DFT results

Compound & Symmetry & Case & Method & Remark & Result & expt. \\
\hline
CaGaSiH & P3m1 & - & GGA-PBEsol & - & softest optical mode frequency at q = 0 (negative if unstable) 161.0 cm-1 & - \\
ScAlN$_2$ & R$\bar{3}$m & +1.6% biaxial strain in the (0001) plane & GW (G₀W₀@PBE) & - & calculated E$_g$^dir 3.781 eV & - \\
hexagonal lithium peroxide & P6$_3$/mmc & -3% biaxial strain in the (11-20) plane & HSE06@PBE & - & calculated band gap 4.59 eV & unstrained LiO (P63/mmc): optical gap 3.0 eV (powder, 295 K, UV/Vis diffuse reflectance) \\
BeH2 & P42/mnm & - & LDA & - & calculated band gap 3.28 eV & - \\
antifluorite potassium telluride & - & - & GGA-PBE & doubtful & harmonic mean of the directional hole effective masses 9.226 mₑ & - \\
ScInN2 & R-3m & -1.2% biaxial strain in the (10-10) plane & GGA-PBEsol & - & polycrystalline longitudinal sound velocity 7.402 km/s; transverse elastic wave velocity in the polycrystal 4.196 km/s; θ$_D$^el 612.6 K & - \\
Mg$_3$ZnF$_8$ & Immm & - & GGA-PBEsol & - & theoretical density 3.622 g cm⁻³; mean nearest-neighbour distance 1.992 Å; cell parameter a 6.153 Å; cell parameter along the b axis 6.568 Å; c-axis length 6.586 Å; average distance d$_{avg}$ from Mg to the 6 nearest atoms 1.995 Å & - \\
B$_4$PAsSb$_2$ & I$\bar{4}$2m & - & GGA-PBEsol & doubtful & total (electronic + ionic) dielectric constant 11.4 & - \\
LaCu2 & P6/mmm & - & GGA-PBEsol & - & C13 56.92 GPa; C33 77.20 GPa; C44 23.98 GPa; Poisson's ratio (Hill) 0.379; polycrystalline longitudinal sound velocity 3.693 km/s; transverse elastic wave velocity in the polycrystal 1.632 km/s & - \\
tetragonal platinum(II) sulfide & - & - & GW (G₀W₀@PBE) & - & calculated band gap 1.10 eV & band gap 1.4 eV (powder, diffuse reflectance) \\
InGaAsP$_3$ & P3m1 & - & r²SCAN & - & theoretical density 4.287 g cm⁻³; mean nearest-neighbour distance 2.412 Å; cell parameter a 4.212 Å; c-axis length 8.886 Å; average of the 4 shortest interatomic distances from the As site 2.411 Å & - \\
Li$_5$Zr$_2$ & R$\bar{3}$m & - & GGA-PBEsol & - & volume per atom 19.2 Å^3/atom & - \\
fluorite-type AuIn$_2$ & - & -3% biaxial strain in the (001) plane & GGA-PBEsol & - & volume per atom 22.7 Å^3/atom & unstrained AuIn2 (Fm-3m): volume 22.91 Å³/atom (diffraction) \\
W$_2$CSi & P$\bar{6}$m2 & - & GGA-PBE & - & heat of formation 0.00 eV per atom & - \\
MoSb & P$\bar{6}$m2 & - & WC & - & volume per atom 19.4 Å^3/atom & - \\
HfTi$_2$NbN$_4$ & P$\bar{6}$m2 & - & PET-OMAD-S (machine-learned potential) & - & softest optical mode frequency at q = 0 (negative if unstable) 93.45 cm-1 & - \\